At the DD-r²SCANH with spin-orbit coupling level, Y3CHSe2 [R3m] shows a calculated band gap of 1.36 eV. At the DFT (r2SCAN) level, CdNi4Ho [F-43m] (remark: 4f moments left out) shows a magnetic moment per atom of 0.12 μB/atom. At the r²SCAN+rVV10 level, RhLi3Si [Cmcm] shows a calculated band gap of 0.00 eV. At the r²SCAN+U level, CrSr3O5 [Pmmn] shows a volume of 13.9 Å3/atom. According to hybrid DFT (HSE06), NdCrO3 [Pnma] has a volume of 11.5 Å3/atom. Measurements on it find a volume of 11.33 Å³/atom (diffraction). At the r²SCAN+rVV10 level, BiSrK [P4/nmm] shows an E_form of -0.83 eV per atom. According to r²SCAN+rVV10, Ba2MgBe3P4 [C222] has a density ρ of 3.84 g cm⁻³, an E_hull (compound itself excluded from the hull) of 57 meV atom⁻¹ and a cohesive energy (E_coh) of 4.10 eV per atom. According to DFT (r2SCAN), ZrCaGeO5 [P-1] has a magnetic moment per atom of 0.00 μB/atom. At the r²SCAN+U level, NiCoMnO6 [P312] shows a volume of 10.6 Å3/atom. At the DFT (PBE) level, Ag2Te [P6_3/m] shows an E_form of 0.00 eV per atom. In experiments on Ag2Te (P21/c), the formation enthalpy is -37.2 kJ/mol (298 K). According to DFT (PBE), TaS [R-3m] has a density ρ of 8.27 g cm⁻³, an E_hull (compound itself excluded from the hull) of 95 meV atom⁻¹, a cohesive energy (E_coh) of 6.41 eV per atom and a DOS at the Fermi level of 0.27 per eV per atom. In experiments on TaS (phase not stated), the density is 9.2 g/cm³. According to DFT (r2SCAN), LiGa(CO3)2 [R-3] has a density ρ of 3.64 g cm⁻³ and a cohesive energy (E_coh) of 5.45 eV per atom. According to DFT (r2SCAN), RuZn3 [Pm-3m] has a volume of 13.3 Å3/atom. In the lab, RuZn3 (I4/mmm) shows a volume of 13.80 Å³/atom (293 K, diffraction). According to PBEsol+DMFT at 600 K with a fixed double counting, paramagnetic, Co2Fe2Ge [R-3m] (double counting: fixed, kelvin: 600) has a paramagnetic DMFT band gap of 0.0 eV, a largest persistent on-site moment along one axis in the paramagnetic DMFT solution of 2.2 μB and a maximum instantaneous local moment along a single axis (DMFT) of 2.56 μB. At the r²SCAN+rVV10 level, Ag2WSe4 [I-4] shows a density ρ of 6.63 g cm⁻³ and a cohesive energy (E_coh) of 3.83 eV per atom. According to DFT (PBE), Y2CeSi2 [P4/mbm] has a volume of 23.9 Å3/atom. At the PBE0 level, LiNaGeF6 [P312] shows a volume of 12.2 Å3/atom. According to hybrid DFT (HSE06), Mn3SeS2 [Cmcm] has an E_form of -1.12 eV per atom. At the r²SCAN+U level, orthoferrite EuFeO3 [Pnma] shows a volume of 11.6 Å3/atom. Experiment gives EuFeO3 (Pnma) a volume of 11.57 Å³/atom (diffraction). At the DFT (r2SCAN) level, VTi2CrO8 [Cmmm] shows a density ρ of 4.48 g cm⁻³, an E_hull (compound itself excluded from the hull) of 47 meV atom⁻¹ and a cohesive energy (E_coh) of 6.22 eV per atom. At the r²SCAN+D4 level, Ti3Te4 [P-3m1] shows a volume of 25.2 Å3/atom. According to PBEsol+DMFT at 600 K, paramagnetic, FeYI [P-3m1] (double counting: following, kelvin: 600) has a paramagnetic DMFT band gap of 0.0 eV, a m*/m_band (DMFT) of 1.9, a Sommerfeld coefficient γ per formula unit from DMFT of 14.0 mJ/(mol K²), a largest persistent on-site moment along one axis in the paramagnetic DMFT solution of 0.7 μB and a maximum instantaneous local moment along a single axis (DMFT) of 1.92 μB. At the DFT (PBE) level, SnNa4O4 [P-1] shows a calculated Eg (direct) of 2.15 eV. According to DFT (r2SCAN), Cs2SF6 [P4mm] has an E_form of -2.24 eV per atom.